formula  symmetry  case  method  volume [Å³/atom]  measured
InYN₂  No. 123  -  LDA  13.3  -
WMo3S2Se6  Cm  -1.5% biaxial strain in the (100) plane  r²SCAN+D3(BJ)  19.4  -
LiAl2  Fm-3m  -  WC  18.1  -
Ge₂C₃  No. 160  -  LDA  10.7  -
SiO2  P6222  -3.6% uniaxial strain along [1-100]  SevenNet-0 (machine-learned potential)  13.8  unstrained SiO2 (P6222): volume 13.23 Å³/atom (diffraction)
GaAgSSe  No. 24  -  SevenNet-0 (machine-learned potential)  23.9  -
In4BAlAs5P  Cm  -  PET-OMat-S (machine-learned potential)  25.0  -
LuGa₃O₆  No. 8  -  SevenNet-0 (machine-learned potential)  12.6  -